DFT results

cubic KF (Fm3̄m) by vdW-DF3-opt2 -> elastic stiffness coefficient c33 77.1 GPa, elastic stiffness coefficient c44 13.0 GPa, elastic stiffness coefficient c66 13.0 GPa; vs experimental value: C44 = 12.5 GPa (rocksalt)
beta-LiAl (Fd3̄m) by AM05 -> cell volume per atom 15.8 Å^3/atom
BaCuSeF (P4/nmm) by HSE06+D3 -> theoretical Eg^dir 2.53 eV; vs experimental value: band gap = 3.0 eV (optical measurement)
tetragonal LaAuSb₂ (P4/nmm) by HSEsol -> lattice constant a 4.383 Å, unit-cell edge length c 10.553 Å; vs experimental value: a = 4.434, c = 10.472 Å (tetragonal ZrCuSi2 type, powder XRD)
witherite (BaCO₃) (Pnma) by MACE-MPA-0 (a learned potential that was trained on PBE), at its own relaxed structure and not DFT's -> cell volume per atom 15.9 Å^3/atom; vs experimental value: volume = 15.22 Å³/atom (diffraction)
L12 ZrRh₃ (Pm3̄m) by HSEsol -> isotropic modulus of rigidity 144 GPa, effective isotropic Young modulus Y 363 GPa, polycrystalline Poisson's ratio ν 0.264, elastic stiffness coefficient c11 401 GPa, elastic stiffness coefficient c12 185 GPa, elastic stiffness coefficient c13 185 GPa
rhombohedral B₆P (R3̄m) by B3LYP -> E_f -0.34 eV per atom; vs experimental value: formation enthalpy = -129.7 kJ/mol (298 K, from white phosphorus; uncertainty up to 25 kcal/mol; assumed Debye temperature used, vapour equilibrium)
tetragonal ZrAl₃ by PBE -> unit-cell edge length c 17.328 Å; vs experimental value: a = 4.01, c = 17.3 Å (D0_23)
cubic Mg₂Sn by r2SCAN -> isotropic modulus of rigidity 36.5 GPa, effective isotropic Young modulus Y 86.6 GPa, polycrystalline Poisson's ratio ν 0.187, elastic stiffness coefficient c11 88.5 GPa, elastic stiffness coefficient c12 24.9 GPa, elastic stiffness coefficient c13 24.9 GPa; vs experimental value: shear modulus = 34.2 GPa (single crystal, isotropic average of measured single-crystal elastic constants), C11 = 82.4 GPa (sound velocities), C12 = 20.8 GPa (sound velocities)
EuF2 (Fm-3m) by revPBE+D3 -> bulk modulus 62 GPa; vs experimental value: bulk modulus = 64.4 GPa (fluorite, single crystal, 300 K, adiabatic, from single-crystal constants, ultrasonic pulse)
stibnite Sb2S3 (Pnma) by r2SCAN, Reuss's bound, as under hydrostatic pressure -> bulk modulus 16 GPa; vs experimental value: bulk modulus = 26.9 GPa
monoclinic BeAl₆O₁₀ (P2₁/c) by SCAN -> cell volume per atom 8.6 Å^3/atom